With PBE0, we obtain for Y24Al7OsO48 in Cm, monoclinic (remark: the magnetic order is undecided) a site magnetic moment (max.) of 0.29 μB and a magnetization of 0.01 T. Measurements on CuFeO2 (R-3m) find an ordered moment of 4.4 μB (for Fe, by neutron diffraction) and a saturation moment per atom of 1.25 μB (delafossite, rhombohedral, powder, in a saturating field, 8 K, pulsed-field magnetization). Calculations on delafossite copper(I) ferrite in R-3m, rhombohedral with r2SCAN+U yield a site magnetic moment (max.) of 4.00 μB, a magnetization of 0.00 T and an energy advantage of parallel spin alignment over the best alternative arrangement of -10 meV per magnetic atom. Calculations on ScVO3 in Ibca, orthorhombic with DFT-HSE06 (remark: the magnetic order is undecided) yield a site magnetic moment (max.) of 1.55 μB, a magnetization of 0.42 T and an energy advantage of parallel spin alignment over the best alternative arrangement of -1 meV per magnetic atom. With DFT-r2SCAN, we obtain for Mg2CrRh5B2 in P4/mbm, tetragonal a site magnetic moment (max.) of 2.85 μB, a magnetization of 0.00 T, a magnitude of the spin polarisation of the Fermi-level density of states of 0.00 % and an energy advantage of parallel spin alignment over the best alternative arrangement of -131 meV per magnetic atom. Calculations on Na4NpSe5 in I4/m with DFT-r2SCAN (remark: the magnetic order is undecided) yield a site magnetic moment (max.) of 2.15 μB and a magnetization of 0.00 T. Calculations on FeB-type lanthanum monosilicide with DFT-r2SCAN yield a site magnetic moment (max.) of 0.08 μB, a magnetization of 0.00 T, a magnitude of the spin polarisation of the Fermi-level density of states of 0.00 % and an energy advantage of parallel spin alignment over the best alternative arrangement of -7 meV per magnetic atom. With DFT-r2SCAN, we obtain for Ti13Co8Al9 in R3m, rhombohedral (remark: the magnetic order is undecided) a site magnetic moment (max.) of 0.61 μB, a magnetization of 0.05 T and a magnitude of the spin polarisation of the Fermi-level density of states of 2 %. With r2SCAN+U, we obtain for Ni2O(PO4) in I4_1/amd, tetragonal a site magnetic moment (max.) of 1.47 μB, a magnetization of 0.42 T, a magnitude of the spin polarisation of the Fermi-level density of states of 100 % and an energy advantage of parallel spin alignment over the best alternative arrangement of 10 meV per magnetic atom. With r2SCAN+U+rVV10, we obtain for Mg4NiO4(OH)2 in P-3m1, trigonal (remark: the magnetic order is undecided) a site magnetic moment (max.) of 1.70 μB, a magnetization of 0.21 T and an energy advantage of parallel spin alignment over the best alternative arrangement of 0.0 meV per magnetic atom. Calculations on Ag32RhSn7Se32 in Cm, monoclinic with r2SCAN+rVV10 (remark: the magnetic order is undecided) yield a site magnetic moment (max.) of 0.32 μB, a magnetization of 0.00 T and an energy advantage of parallel spin alignment over the best alternative arrangement of -1 meV per magnetic atom. Calculations on NiIn15Se16S8 in Cm, monoclinic with r2SCAN+rVV10 yield a site magnetic moment (max.) of 1.46 μB, a magnetization of 0.00 T and an energy advantage of parallel spin alignment over the best alternative arrangement of -4 meV per magnetic atom. Calculations on GdPt2In in P6_3/mmc, hexagonal with DFT-r2SCAN (remark: the magnetic order is undecided) yield a site magnetic moment (max.) of 7.07 μB, a magnetization of 1.03 T, a magnitude of the spin polarisation of the Fermi-level density of states of 12 % and an energy advantage of parallel spin alignment over the best alternative arrangement of 2 meV per magnetic atom. Calculations on VFeAs2 in Pmc21 with DFT-r2SCAN yield a site magnetic moment (max.) of 2.59 μB, a magnetization of 0.00 T, a magnitude of the spin polarisation of the Fermi-level density of states of 0.00 % and an energy advantage of parallel spin alignment over the best alternative arrangement of -38 meV per magnetic atom. With r2SCAN+rVV10, we obtain for Y5Al3 in P6_3/mcm, hexagonal (remark: the magnetic order is undecided) a site magnetic moment (max.) of 0.12 μB, a magnetization of 0.02 T, a magnitude of the spin polarisation of the Fermi-level density of states of 14 % and an energy advantage of parallel spin alignment over the best alternative arrangement of 4 meV per magnetic atom. With DFT-r2SCAN, we obtain for Ca2Ru2O7 in Fd-3m, cubic a site magnetic moment (max.) of 1.37 μB, a magnetization of 0.00 T and an energy advantage of parallel spin alignment over the best alternative arrangement of -134 meV per magnetic atom. Calculations on VBe16Ge15As32 in P-4, tetragonal with r2SCANh (remark: the magnetic order is undecided) yield a site magnetic moment (max.) of 1.23 μB and a magnetization of 0.01 T. With DFT-r2SCAN, we obtain for B35 CoSn a site magnetic moment (max.) of 1.11 μB, a magnetization of 0.00 T, a magnitude of the spin polarisation of the Fermi-level density of states of 0.00 % and an energy advantage of parallel spin alignment over the best alternative arrangement of -26.6 meV per magnetic atom. Calculations on bcc yttrium in Im-3m, cubic with r2SCAN+rVV10 (remark: the magnetic order is undecided) yield a site magnetic moment (max.) of 0.26 μB, a magnetization of 0.17 T, a magnitude of the spin polarisation of the Fermi-level density of states of 29 % and an energy advantage of parallel spin alignment over the best alternative arrangement of 2.6 meV per magnetic atom. Calculations on NpNiIr in Imma, orthorhombic with DFT-r2SCAN (remark: the magnetic order is undecided) yield a site magnetic moment (max.) of 3.54 μB, a magnetization of 0.83 T and a magnitude of the spin polarisation of the Fermi-level density of states of 32 %. With r2SCAN0, we obtain for Ag8Bi7MoF32 in C2/m, monoclinic (remark: the magnetic order is undecided) a site magnetic moment (max.) of 1.77 μB and a magnetization of 0.05 T. With r2SCAN+rVV10, we obtain for HfRh3C in Pm-3m, cubic (remark: the magnetic order is undecided) a site magnetic moment (max.) of 0.06 μB, a magnetization of 0.05 T, a magnitude of the spin polarisation of the Fermi-level density of states of 7 % and an energy advantage of parallel spin alignment over the best alternative arrangement of 0.0 meV per magnetic atom. With DFT-r2SCAN, we obtain for CuSi23O48 in P1, triclinic (remark: the magnetic order is undecided) a site magnetic moment (max.) of 1.12 μB, a magnetization of 0.02 T and an energy advantage of parallel spin alignment over the best alternative arrangement of 0.0 meV per magnetic atom. Calculations on Zr5B6 in Cmmm with DFT-r2SCAN (remark: the magnetic order is undecided) yield a site magnetic moment (max.) of 0.10 μB, a magnetization of 0.08 T, a magnitude of the spin polarisation of the Fermi-level density of states of 33 % and an energy advantage of parallel spin alignment over the best alternative arrangement of 4 meV per magnetic atom. In experiments on NdCrO4 (I41/amd), the ordered moment is 0.66 μB (for Cr, at 2 K, by neutron diffraction, on a powder). Calculations on NdCrO4 in I41/amd with DFT-r2SCAN (remark: 4f moments left out; the magnetic order is undecided) yield a site magnetic moment (max.) of 0.76 μB, a magnetization of 0.14 T and an energy advantage of parallel spin alignment over the best alternative arrangement of 0.0 meV per magnetic atom.